Simulation summary

| Compound | Space group | System | Method | Average volume per atom [Å³/atom] | observed |
|---|---|---|---|---|---|
| WMo2Se6 | P-6m2 | -1.5% biaxial strain in the (0001) plane | PET-OMAD-S+D3(BJ) (machine-learned potential) | 18.9 | - |
| tetragonal Ga$_2$Mg | I4/mmm | - | WC | 18.5 | Ga2Mg (P63/mmc): volume = 19.01 Å³/atom (diffraction) |
| orthorhombic Au$_2$K$_2$Te$_4$Zr | C222 | - | PET-MAD-S 1.6 (machine-learned potential) | 32.6 | - |
| rhombohedral Au$_2$CuSn$_4$ | R$\bar{3}$m | - | DFT-r2SCAN | 22.7 | - |
| ε-Fe$_3$Ge | - | -1.2% uniaxial deformation along [0001] | DFT-PBEsol | 11.5 | unstrained Fe3Ge (P63/mmc): volume = 12.21 Å³/atom (diffraction) |
| MoClI3 | P63mc | - | r2SCAN+D3(BJ) | 41.2 | - |
| monoclinic NbS$_3$Te$_3$W$_2$ | Cm | +1.2% equibiaxial strain in (100) | r2SCAN+D3(BJ) | 22.9 | - |
| monoclinic HfN$_4$VZr$_2$ | C2 | ferromagnetic order | HISS | 11.4 | - |
| tetragonal GaNi$_6$Ti | P4/mmm | - | DFT-HSE06 | 11.2 | - |
| cubic perovskite rubidium calcium hydride | - | +1.6% equibiaxial strain in (001) | HSE03 | 19.1 | unstrained RbCaH3 (Pm-3m): volume = 18.80 Å³/atom (diffraction) |
| Pt2NiAl4 | R-3m | - | vdW-DF3-opt2 | 14.9 | - |
| hexagonal molybdenum diphosphide (MoP$_2$) | P6/mmm | - | SevenNet-0 (machine-learned potential) | 13.3 | - |
| In2BNAs2 | Imm2 | - | SevenNet-l3i5 (machine-learned potential) | 19.0 | - |
| tetragonal cadmium silicon phosphide (CdSiP$_2$) | I$\bar{4}$2d | -0.8% uniaxial deformation along [110] | DFT-HSE06 | 21.2 | - |
| MoCo3Si5 | I-4m2 | - | DFT-HSE06 | 12.9 | - |
| Nb3Au | Pm-3n | +0.75% uniaxial strain along [001] | DFT-r2SCAN | 17.8 | unstrained Nb3Au (Pm-3n): volume = 17.66 Å³/atom (diffraction) |
| orthorhombic antimony trioxide (Sb$_2$O$_3$) | Pmmn | - | rev-vdW-DF2 | 17.0 | Sb2O3 (Fd-3m): volume = 17.17 Å³/atom (diffraction) |
| tetragonal B$_3$N$_5$Sc$_2$ | I$\bar{4}$m2 | - | MACE-MPA-0 (machine-learned potential) | 8.8 | - |
| CuTiS3 | P21/m | - | r2SCAN+rVV10 | 18.7 | - |
| tetragonal BaLaN | P4/nmm | - | DFT-PBEsol | 30.2 | - |
| cubic BEuPd$_3$ | Pm$\bar{3}$m | - | DFT-PBEsol | 15.8 | volume = 14.78 Å³/atom (diffraction) |
| rhombohedral ordered Hf$_{0.75}$Zr$_{0.25}$S$_2$ | R$\bar{3}$m | - | r2SCAN+D3(BJ) | 22.9 | - |
| Y4BSeS2 | Imma | Imma order with 46% unlike pairs | DFT-PBEsol | 20.8 | - |
| Si5Ge6C | Pm | at 6 GPa | PET-OMAD-S (machine-learned potential) | 18.3 | - |